{"compound": "Ca2TiO4", "space_group": "Pnma", "method": "r2SCANh", "average volume per atom [Å^3/atom]": 14.7}
{"compound": "Cs2CuTaS4", "space_group": "Fddd", "method": "HSE", "average volume per atom [Å^3/atom]": 32.1}
{"compound": "Cs2PbCdF6", "space_group": "Fm-3m", "method": "GGA-PBE", "average volume per atom [Å^3/atom]": 21.1}
{"compound": "Lu12Ni2Sn2Si", "space_group": "I4/mmm", "system": "no spin", "method": "r²SCAN", "average volume per atom [Å^3/atom]": 24.6}
{"compound": "NaCl (sodium chloride)", "space_group": "Pm-3m", "method": "r²SCAN", "average volume per atom [Å^3/atom]": 27.0, "observed": "NaCl (Fm-3m): volume 22.43 Å³/atom (diffraction)"}
{"compound": "Rb2CoPdCl6", "space_group": "P4/mmm", "method": "r2SCAN+U+rVV10", "average volume per atom [Å^3/atom]": 23.8}
{"compound": "RbLiBeF4", "space_group": "Pna21", "method": "PBE0", "average volume per atom [Å^3/atom]": 14.6}
{"compound": "Mn2Fe3Al3", "space_group": "I4/mmm", "method": "r²SCAN", "average volume per atom [Å^3/atom]": 12.7}
{"compound": "YPd2B2", "space_group": "C2/c", "method": "r²SCAN", "average volume per atom [Å^3/atom]": 14.2}
{"compound": "Mg2P3O6F7", "space_group": "R32", "method": "GGA-PBE", "average volume per atom [Å^3/atom]": 24.4}
{"compound": "CuCoMnF6", "space_group": "P1", "method": "r2SCAN+U", "average volume per atom [Å^3/atom]": 12.1}
{"compound": "Mg4Pd7As6", "space_group": "Im-3m", "method": "GGA-PBE", "average volume per atom [Å^3/atom]": 17.2}
{"compound": "FeVMoO7", "space_group": "P-1", "method": "PBE+U", "average volume per atom [Å^3/atom]": 15.0, "observed": "volume 14.30 Å³/atom (153 K, diffraction)"}
{"compound": "NaMnO3", "space_group": "P1", "method": "r2SCAN+rVV10", "average volume per atom [Å^3/atom]": 11.7}
{"compound": "La2MgSi2", "space_group": "P4/mbm", "method": "r2SCAN+rVV10", "average volume per atom [Å^3/atom]": 25.3}
{"compound": "SrCeN2", "space_group": "Pmmm", "method": "r²SCAN", "average volume per atom [Å^3/atom]": 17.4, "observed": "SrCeN2 (R-3m): volume 17.00 Å³/atom (diffraction)"}